Simulation summary

## HfTiS<sub>4</sub> (space group P-3m1, #164), -2% biaxial strain in the (0001) plane
r2SCAN+D3(BJ) results
volume per atom: 20.0 Å³/atom

## BiPTa2O4S4 (space group Cm)
GGA-PBEsol results
volume per atom: 18.9 Å³/atom

## IrNi<sub>3</sub>Si<sub>8</sub> (space group R-3m, #166), -1.2% biaxial strain in the (0001) plane
GGA-PBE results
volume per atom: 13.8 Å³/atom

## simple cubic antimony
SevenNet-0 (machine-learned potential) results
volume per atom: 30.0 Å³/atom
experiment: volume 31.55 Å³/atom (diffraction)

## MgZn2O3 (space group Cmc21)
rigid-ion Morse (force field) results
volume per atom: 11.8 Å³/atom

## Sb<sub>3</sub>InO<sub>4</sub>S<sub>2</sub> (space group Amm2, #38), at 8 GPa
MACE-MPA-0 (machine-learned potential) results
volume per atom: 14.6 Å³/atom

## CaMn2Sb2 (space group P-3m1), -2.4% biaxial strain in the (0001) plane
GGA-PBEsol results
volume per atom: 23.6 Å³/atom

## Ge<sub>3</sub>Si<sub>3</sub>N<sub>8</sub> (space group R3, #146)
MACE-MPA-0+D3(BJ) (machine-learned potential) results
volume per atom: 10.5 Å³/atom

## HfCo6Ge6 (space group P6/mmm), -2.4% uniaxial strain along [1-100]
GGA-PBE results
volume per atom: 13.1 Å³/atom

## GeZrO<sub>3</sub> (space group Pm-3m, #221), at 6 GPa
GGA-PBEsol results
volume per atom: 13.3 Å³/atom

## aluminum (Al) (space group I4<sub>1</sub>/amd, #141)
PET-OMAD-S (machine-learned potential) results
volume per atom: 18.8 Å³/atom
experiment: Al (Fm-3m): volume 16.41 Å³/atom (diffraction)

## AlBiFe2O6 (space group R3), -3% uniaxial strain parallel to [0001]
PET-OMat-S (machine-learned potential) results
volume per atom: 11.3 Å³/atom

## Li<sub>2</sub>AgSn (space group F-43m, #216)
MACE-MPA-0 (machine-learned potential) results
volume per atom: 17.8 Å³/atom
experiment: volume 17.58 Å³/atom (diffraction)

## θ-alumina, +2% uniaxial strain along [001]
PET-OMAD-S (machine-learned potential) results
volume per atom: 9.5 Å³/atom
experiment: unstrained Al2O3 (C2/m): volume 9.37 Å³/atom (diffraction)

## naquite (iron monosilicide)
SevenNet-0 (machine-learned potential) results
volume per atom: 11.0 Å³/atom

## Sr<sub>2</sub>ZrTiO<sub>6</sub> (space group I4/m, #87)
GGA-PBEsol results
volume per atom: 12.8 Å³/atom

## Hf<sub>2</sub>ZrCN<sub>2</sub> (space group I4/mmm, #139), -1.6% biaxial strain in the (001) plane
GGA-PBE results
volume per atom: 11.9 Å³/atom

## Al<sub>2</sub>NP (space group Amm2, #38)
r2SCAN+rVV10 results
volume per atom: 16.9 Å³/atom

## Ga<sub>4</sub>PAs<sub>3</sub> (space group Amm2, #38)
SevenNet-l3i5 (machine-learned potential) results
volume per atom: 22.9 Å³/atom

## BiTiBaNaO6 (space group F-43m, #216), pressure: 6 GPa
r2SCAN meta-GGA results
volume per atom: 12.8 Å³/atom

## wurtzite ZnO (space group P63mc)
GGA-PBE results
volume per atom: 12.3 Å³/atom
experiment: volume 11.90 Å³/atom (293 K, diffraction)

## Nb<sub>2</sub>SiC (space group P4/mmm, #123)
GGA-PBE results
volume per atom: 14.2 Å³/atom

## α-zirconium (space group P6<sub>3</sub>/mmc, #194)
DFT-LDA results
volume per atom: 21.9 Å³/atom
experiment: volume 23.28 Å³/atom (diffraction)

## perovskite Ti<sub>3</sub>AlN, +2% uniaxial strain along [110]
DFT-LDA results
volume per atom: 13.4 Å³/atom